1. monoclinic Cs2OsO2F4 (C2/m): LDA volume per atom 17 Å3/atom
2. trigonal In-Au-Sn compound In2AuSn2 (P3m1): r2SCAN+SOC volume per atom 26 Å3/atom
3. 3R-gallium selenide, ε_[1-100] = -1%, uniaxial: rVV10 volume per atom 25 Å3/atom [measured: unstrained GaSe (P63/mmc): volume 24.24 Å³/atom (diffraction)]
4. monoclinic cesium lithium silver fluoride (Cs2LiAg3F6) (C2): r2SCAN volume per atom 18 Å3/atom
5. tetragonal La-Co-Al compound LaCoAl5 (P4/mmm), 6 GPa: r2SCAN volume per atom 17 Å3/atom
6. cubic Ti-Rh-Zn compound TiRh2Zn (Fm-3m): HSE06 volume per atom 14 Å3/atom
7. SrCaNCl (P-6m2): r2SCAN+D4 volume per atom 21 Å3/atom
8. monoclinic sodium aluminum selenide (NaAlSe2) (C2/c): LDA volume per atom 23 Å3/atom
9. BaAl2O4 (Ama2): SCAN+rVV10 volume per atom 15 Å3/atom [measured: BaAl2O4 (P6322): volume 14.88 Å³/atom (diffraction)]
10. PoO2 (Fm-3m), +2% biaxial strain in the (001) plane: r2SCAN volume per atom 14 Å3/atom [measured: unstrained PoO2 (Fm-3m): volume 14.93 Å³/atom (diffraction)]
11. rhombohedral TaBTe (R-3m): LDA volume per atom 16 Å3/atom
12. In3AlN4 (Cm): r2SCAN volume per atom 15 Å3/atom
13. tetragonal Fr2WOCl5 (I4mm), 8 GPa: r2SCAN volume per atom 24 Å3/atom
14. tetragonal zinc scandium tin nitride (ZnSc2SnN4) (I-4): PET-MAD-S 1.6 (machine-learned potential) volume per atom 14 Å3/atom
15. tetragonal Sc-Pd-Zn compound Sc2PdZn (P4/mmm): r2SCAN volume per atom 18 Å3/atom
16. orthorhombic Y-Ga compound YGa (Cmcm): MACE-MPA-0 (machine-learned potential) volume per atom 24 Å3/atom [measured: volume 23.79 Å³/atom (diffraction)]